Simulation summary

Within r2SCAN, Pt substituting for Pd in GdPd2P2 (I4/mmm) (1 in 10) (remark: doubtful: it includes the strain energy of another functional's geometry) is found to have a substitution energy E<sub>sub</sub> of 0.22 eV.
Within PBE+D3(BJ), ordered MoS<sub>1.5</sub>Te<sub>0.5</sub> (Cm) is found to have an enthalpy of formation of -0.82 eV atom⁻¹.
orthorhombic IrSi(1 0 0) surface (5.5 Å film) was studied in PBEsol, where its DOS near E<sub>F</sub> (about ±0.2 eV) equals 0.880 states/eV per atom.
Within MACE-MPA-0 (machine-learned potential), Fe2CoAl (P4/mmm) (remark: doubtful: it relaxed to a cell whose proportions differ from the given one's by over 8%) is found to have a bulk modulus K of 149 GPa.
A two-dimensional crystal of NbScPS<sub>2</sub> (R3m) (2 layers) was studied in PBE (remark: doubtful), where its work function equals 6.41 eV.
The (11-20) surface of sodium copper chloride NaCuCl<sub>2</sub> (P3m1) (4.1 Å film) was studied in PBE, where its VBM depth below vacuum equals 4.45 eV.
Within LDA, Nb4C2PS (P-6m2) (under +2.4% of biaxial strain in the (0001) plane) is found to have a DOS near E<sub>F</sub> (about ±0.4 eV) of 0.398 states/eV per atom.
Within PBE, the (1 1 0) surface of chromium manganese telluride CrMnTe<sub>2</sub> (P4/mmm) (11.5 Å film) is found to have a mean nearest-neighbour distance of 2.805 Å, a film thickness (nucleus to nucleus) of 8.943 Å and a minimum atomic pair distance r<sub>min</sub> of 2.749 Å.
A neutral Mo vacancy (next to 4 Mo and 4 W) in WMo (C2/m) (24-atom cell, Mo-rich) was studied in r2SCAN, where its ΔE<sub>f</sub> equals 3.49 eV.
the strontium calcium tin germanide Sr<sub>4</sub>Ca<sub>4</sub>Sn<sub>3</sub>Ge (Pm) was studied in PBEsol, where its density equals 3.962 g/cc, its mean nearest-neighbour distance equals 3.203 Å, its lattice parameter a equals 8.247 Å, its cell parameter along the b axis equals 5.081 Å, its cell parameter along the c axis equals 9.399 Å and its β (conventional cell) equals 90.67 deg.
InGaPAs (R3m) was studied in PBE, where its lattice parameter a equals 4.139 Å and its cell parameter along the c axis equals 20.27 Å.
ordered Mg<sub>0.5</sub>Zn<sub>0.5</sub>Se(11-20) surface (P3m1) (8.2 Å film) was studied in PET-OMAD-S (machine-learned potential), where its surface energy σ equals 0.37 J m⁻².
intermetallic NbTi(1 0 0) surface (Cmmm) (8.1 Å film) was studied in PBE (remark: doubtful: it includes the strain energy of another functional's geometry), where its surface energy σ equals 1.90 J m⁻².
A neutral vacant Tl site in thallium iodide TlI (I4/mmm) (under +1% of biaxial strain in the (001) plane, 32-atom cell, I-rich) was studied in PBE (remark: doubtful), where its ΔE<sub>f</sub> equals 0.26 eV.
Within GFN1-xTB (tight binding), Si<sub>3</sub>CGe<sub>2</sub> (I-4m2) is found to have a DOS near E<sub>F</sub> (about ±0.4 eV) of 0.079 states/eV per atom.
Measurements on ZnTe (sphalerite, F-43m) find a band gap of 2.25 eV (at Γ). the zinc telluride ZnTe (P6<sub>4</sub>22) was studied in PBE+D3(BJ), where its calculated maximum bandgap in the neighbourhood of the Fermi energy equals 0.513 eV and its calculated energy separation between the highest filled and lowest empty states equals 0.513 eV.
A neutral Si vacancy in SrSi2 (P4132) (24-atom cell) was studied in r2SCAN, where its average outward movement of the atoms coordinating the defect site equals -0.007 Å and its maximum change in position of a host atom equals 0.444 Å.
A two-dimensional crystal of PbSb<sub>2</sub>Te<sub>4</sub> was studied in PBEsol, where its lattice parameter a equals 4.305 Å and its height difference Δz between the highest and lowest atoms equals 11.11 Å.
Experimentally, SnS2 (P63mc) has a band gap of 2.22 eV (4-layer polytype, optical absorption). 4H-SnS<sub>2</sub> was studied in SCAN, where its calculated E<sub>g</sub> equals 1.33 eV.
the zirconium molybdenum telluride ZrMoTe<sub>8</sub> (P422) was studied in PET-OMat-S (machine-learned potential), where its min. optical phonon freq. at Γ (imag. as negative) equals 64.68 cm^-1.
In substituting for Ge (next to 6 Se) in GeSSe (P-3m1) (12.5% In) was studied in r2SCAN+D3(BJ), where its lattice parameter a equals 3.516 Å, its cell parameter along the c axis equals 12.14 Å, its average distance from the dopant site to its 6 nearest neighbors equals 2.648 Å and its ΔV/V (per-atom volumes) equals 1.822 %.
Within r2SCAN, the (1 1 0) surface of tantalum tungsten titanium carbide Ta<sub>2</sub>W<sub>2</sub>TiC<sub>5</sub> (I4/mmm) (4.4 Å film) is found to have a DOS near E<sub>F</sub> (about ±0.2 eV) of 0.413 states/eV per atom.
A neutral vacant S site in MoWSTe<sub>3</sub> (P3m1) (24-atom cell, from the pure elements) was studied in rVV10, where its ΔE<sub>f</sub> equals 3.85 eV.
Within r2SCAN, N substituting for O in LiNbO2 (P63/mmc) (1 in 16) is found to have a lattice parameter a of 2.919 Å, a cell parameter along the c axis of 10.40 Å, an average distance from the dopant site to its 6 nearest neighbors of 2.096 Å and a ΔV/V (per-atom volumes) of 0.750 %.